Q: What does PET-MAD-S 1.6 (machine-learned potential) give for Sc₂Ag₂Cu₂InGa (space group P4̄m2, #115) (SL with (m, n) = (3, 3))?
A: The formation energy is -0.31 eV atom⁻¹.

Q: What does HSE06 give for KRbGd₂Se₂S₂ (space group Pm, #6) (SL with (m, n) = (2, 2)) (remark: doubtful: the k-points may have missed a band edge, or a crossing of bands)?
A: The theoretical electronic band gap is 2.61 eV.

Q: What does SCAN give for TaNbPd (space group P4/mbm, #127) (SL with (m, n) = (1, 1))?
A: The average DOS within approximately ±0.4 eV of the Fermi level is 0.843 states/eV per atom.

Q: What does MS-PBEl give for FeB-type ZrGe?
A: The average DOS within approximately ±0.4 eV of the Fermi level is 0.312 states/eV per atom.

Task: estimate the SevenNet-l3i5 (machine-learned potential) result for AgHgAlGaO4 (space group P3m1) (1 + 1 superlattice).
Answer: bulk modulus K 129 GPa

Q: What does PET-OMat-S (machine-learned potential) give for Zr2Ge (space group I4/mcm)?
A: The average volume per atom is 20.1 Å3/atom.

Task: estimate the r2SCAN result for La₂Rh₂Pd₂BiSbAs₂ (space group P4mm, #99) (SL with (m, n) = (1, 1)).
Answer: crystal density 9.232 g cm⁻³, average nearest-neighbor distance ⟨dNN⟩ 2.708 Å, lattice parameter a 4.551 Å, cell length c 10.22 Å, mean interatomic distance between antimony and its 5 nearest neighbouring atoms 2.660 Å and mean interatomic distance between bismuth and its 5 nearest neighbouring atoms 2.756 Å

Task: estimate the rev-vdW-DF2 result for NbS₂H (space group R3m, #160).
Answer: elastic stiffness constant C44 16.80 GPa and isotropic Poisson ratio (VRH) 0.238

Task: estimate the r2SCAN result for BaSrGa₆Al₂ (space group P4mm, #99) (SL with (m, n) = (1, 1)).
Answer: formation energy -0.44 eV atom⁻¹

Q: What does mBJ give for MgSiO₃ post-perovskite?
A: The CBM effective mass is 0.42 m₀.

Task: estimate the PET-OMat-S (machine-learned potential) result for InGa3N2As2 (space group P-4m2).
Answer: Debye temperature (elastic) 314.6 K

Task: estimate the PBEsol result for Ti₂Cu₃ (space group I4/mmm, #139).
Answer: formation energy -0.09 eV atom⁻¹
Experiment gives Ti2Cu3 (I4/mmm) a formation enthalpy of -46.8 kJ/mol (calorimetry).

Task: estimate the PBEsol result for SrCaPd₄Al₂ (space group Pmm2, #25) (SL with (m, n) = (1, 1)).
Answer: formation energy -0.73 eV atom⁻¹

Q: What does r2SCAN+rVV10 give for ZrWSe₄ (space group R3m, #160) (SL with (m, n) = (1, 1))?
A: The average volume per atom is 22.8 Å3/atom.

Task: estimate the PBEsol result for ordered Zr₀.₅Ti₀.₅S (space group Pmmn, #59) (SL with (m, n) = (2, 2)).
Answer: average DOS within approximately ±0.4 eV of the Fermi level 0.493 states/eV per atom

Task: estimate the optB86b-vdW result for TlInSn₂Bi₂ (space group Pm, #6) (SL with (m, n) = (2, 2)) (remark: doubtful: it includes the strain energy of another functional's geometry).
Answer: formation energy 0.03 eV atom⁻¹

Task: estimate the SevenNet-0+D3(BJ) (machine-learned potential) result for Zn₂HfSnO₆ (space group R3, #146) (SL with (m, n) = (1, 1)).
Answer: formation energy -2.18 eV atom⁻¹

Task: estimate the HSE06 result for HfZrTeSe (space group Pm, #6) (SL with (m, n) = (2, 2)).
Answer: formation energy -1.08 eV atom⁻¹

Task: estimate the r2SCAN result for TaNbCo (space group P4/nbm, #125) (SL with (m, n) = (2, 2)).
Answer: crystal density 12.00 g cm⁻³, average nearest-neighbor distance ⟨dNN⟩ 2.561 Å, lattice parameter a 6.077 Å, cell length c 9.977 Å, mean interatomic distance between tantalum and its 15 nearest neighbouring atoms 2.970 Å and mean interatomic distance between niobium and its 15 nearest neighbouring atoms 2.977 Å

Q: What does HSE06 give for KRbCu₂C₄ (space group P4/mmm, #123) (SL with (m, n) = (1, 1))?
A: The average volume per atom is 24.5 Å3/atom.

Q: What does r2SCAN give for MoTeSeF (space group P2/m, #10) (SL with (m, n) = (1, 1)) (remark: doubtful: the cells may differ in a second way, such as a distortion that only some of them made, so their differences needn't come from the stated change)?
A: The average volume per atom is 18.4 Å3/atom.

Task: estimate the PBEsol result for SnGeO4 (space group Cmmm).
Answer: average volume per atom 10.8 Å3/atom

Q: What does r2SCAN+rVV10 give for a free-standing 2D crystal of Ni₃GeTe₂ (bilayer, one layer rotated by 180°, Te directly above Ge)?
A: The average DOS within approximately ±0.2 eV of the Fermi level is 0.542 states/eV per atom and the interlayer binding energy Eb of the two sheets is 0.479 J m⁻².

Task: estimate the r2SCAN result for HfTiW₄N₂ (space group P2₁/m, #11) (SL with (m, n) = (2, 2)).
Answer: average DOS within approximately ±0.4 eV of the Fermi level 0.542 states/eV per atom